DFT results

compound	space group	case	functional	result	observed
Cu2ZnGeTe4	I-42m	-	PBEsol	volume 26.6 Å³/atom	-
Hg2Cd3MgS6	P3m1	-	PBEsol	elastic constant C13 44.20 GPa; elastic constant C33 91.53 GPa; elastic constant C44 14.72 GPa; Poisson's ratio (Hill average) 0.372; longitudinal speed of sound in a polycrystal 3.915 km/s; transverse speed of sound in a polycrystal 1.767 km/s	-
Ba2LaNbO6	C2/m	-	r2SCAN+D3(BJ)-ATM	volume 16.1 Å³/atom	volume 16.10 Å³/atom (diffraction)
Al4NiRhRu2	Pmm2	-2% [100] uniaxial strain	r2SCAN	lattice constant a 2.949 Å; lattice constant b 4.158 Å; lattice constant c 8.340 Å; density 7.660 g/cm³; mean distance to the nearest neighbour 2.515 Å; shortest distance from Rh to its first shell of neighbours 2.499 Å	-